Computed values

We ran r²SCAN on a (001)-oriented Hf$_{4}$GaC$_{2}$ surface (Cmcm, #63) (slab: large) and found that its H adsorption energy (r2SCAN) is -1.484 eV.
When Ag7Cd4AuSi4S16 (I-4) is calculated with r²SCAN, the E$_{form}$ is -0.54 eV per atom.
We ran r²SCAN on a (10$\bar{1}$0)-oriented Lu$_{8}$Y$_{7}$ScO$_{24}$ surface (P$\bar{3}$m1, #164) and found that its surface energy is 1.17 J m⁻².
We ran r2SCAN+U on Ba$_{4}$Ti$_{6}$Si$_{4}$O$_{25}$ (C2/m, #12) and found that its crystal density is 4.34 g/cm^3, its formation energy ΔE$_{cp}$ relative to the most competing phases is 61 meV/atom and its electronic DOS g(E$_{F}$) is 0.20 per eV per atom.
When a (0001)-oriented Zr$_{2}$CoCuGe$_{2}$ surface (P3m1, #156) (no spin) is calculated with r2SCAN+rVV10, the surface energy is 2.11 J m⁻².
When CuPt-ordered GaAlAs$_{2}$ is calculated with r²SCAN (remark: no self-trapped carrier was found), the stabilisation energy of the self-trapped hole relative to the delocalised hole is 0.00 eV.
We ran r2SCAN+rVV10 on Cs$_{3}$Te$_{2}$S (C2/m, #12) and found that its volume is 47.0 Å3/atom.
When Sc$_{2}$Ni$_{3}$Ge$_{4}$ (Cmce, #64) is calculated with r²SCAN, the volume is 14.7 Å3/atom.
We ran r²SCAN on β-Mn$_{3}$Al$_{9}$Si and found that its root mean square Fermi velocity is 4.26 10⁵ m/s, its plasma frequency ω$_{p}$ along a is 3.57 eV, its ħω_p,b is 3.57 eV and its c-axis plasma frequency is 3.44 eV.
Experimentally, Zn2V2O7 (C2/m) has a volume of 12.71 Å³/atom (diffraction). We ran PBEsol on β-zinc pyrovanadate and found that its volume is 12.0 Å3/atom.
As measured, Gd2Ti2O7 (Fd-3m) has an ordered moment of 7 μB (pyrochlore, polycrystal, for Gd, 0.8 K, on the ordered three quarters of Gd spins, intermediate phase, 160Gd-enriched, polarised neutron diffraction). We ran r2SCAN+U on gadolinium titanate (Fd$\bar{3}$m, #227) and found that its maximum atomic magnetic moment μ$_{max}$ is 6.82 Bohr magnetons, its magnetic polarization J is 0.00 T and its energy advantage of parallel spin alignment over the best alternative arrangement is -3 meV per magnetic atom.
When a (11$\bar{3}$)-oriented Sr$_{3}$Ta$_{2}$O$_{8}$ surface (C2/c, #15) is calculated with r²SCAN, the surface energy is 0.66 J m⁻².
We ran r²SCAN on BaHgO$_{2}$ (R$\bar{3}$m, #166) and found that its electronic dielectric constant is 3.43, its lowest zone-centre optical mode frequency is 77 cm^-1 and its highest Γ-point phonon frequency including LO–TO splitting is 706 cm^-1.
When Bi$_{5}$Ru$_{2}$O$_{12}$ (C2/m, #12) is calculated with r²SCAN, the maximum atomic magnetic moment μ$_{max}$ is 1.24 Bohr magnetons, the magnetic polarization J is 0.00 T and the energy advantage of parallel spin alignment over the best alternative arrangement is -76 meV per magnetic atom.
When Cu$_{4}$Hg$_{8}$AuGa$_{3}$S$_{16}$ (I$\bar{4}$, #82) is calculated with r²SCAN, the theoretical band gap E$_{g}$ is 0.00 eV.
We ran r²SCAN on the (11-1) surface of Y6Bi17NbO36 (P1) and found that its surface energy is 0.51 J m⁻².
Measurements on Sr2Sn (Pnma) find a volume of 37.95 Å³/atom (diffraction). When Sr$_{2}$Sn (Pnma, #62) is calculated with r2SCAN+rVV10, the volume is 37.6 Å3/atom.
We ran r2SCAN+rVV10 on V3N2 (R-3c) and found that its shear modulus of elasticity is 139 GPa and its modulus of elasticity in tension is 363 GPa.
We ran r²SCAN on the nitrogen interstitial in Y$_{3}$Zn$_{7}$Ga$_{4}$ (C2/m, #12) and found that its E$_{b}$ of one added N atom is 0.53 eV, its ΔV on adding one N atom is 8.1 Å3 and its total magnetic moment of the cell with one extra N atom relative to the pristine cell is 0.00 Bohr magnetons.
We ran band alignment in G0W0 (on r2SCAN's bands) on the (001) surface of BiWSbO6 (C2) (against: GaAs) and found that its G0W0 ionization potential is 7.71 eV, its G0W0 electron affinity is 4.82 eV, its G0W0 conduction band offset relative to GaAs is -0.65 eV, its G0W0 hole injection barrier from GaAs is 1.97 eV and its lower of the electron and hole barriers from GaAs (G0W0) is -0.65 eV.
When interstitial H in PtSiSb (Pbca) is calculated with the study of a defect in HSE06 (with r2SCAN+rVV10's lattice and size correction), the HSE06 defect formation energy of interstitial hydrogen in the +1 charge state (Fermi level at the VBM, H$_{2}$ gas reservoir) is 1.49 eV.
We ran r²SCAN on Sc$_{3}$Fe$_{3}$InGa$_{8}$ (Pm$\bar{3}$m, #221) and found that its volume is 15.9 Å3/atom.
When HfZr$_{5}$N$_{3}$ (C2/m, #12) is calculated with r²SCAN, the magnetization M is 0.00 Bohr magnetons per atom.
When BaLa2ZnO5 (I4/mcm) is measured, the optical gap is 4.7 eV (roughly, from a Tauc plot for an indirect gap, at an unstated temperature, by diffuse reflectance, on a powder). When BaLa$_{2}$ZnO$_{5}$ (I4/mcm, #140) is calculated with an optimally tuned hybrid with spin-orbit coupling, the theoretical band gap E$_{g}$ is 5.17 eV.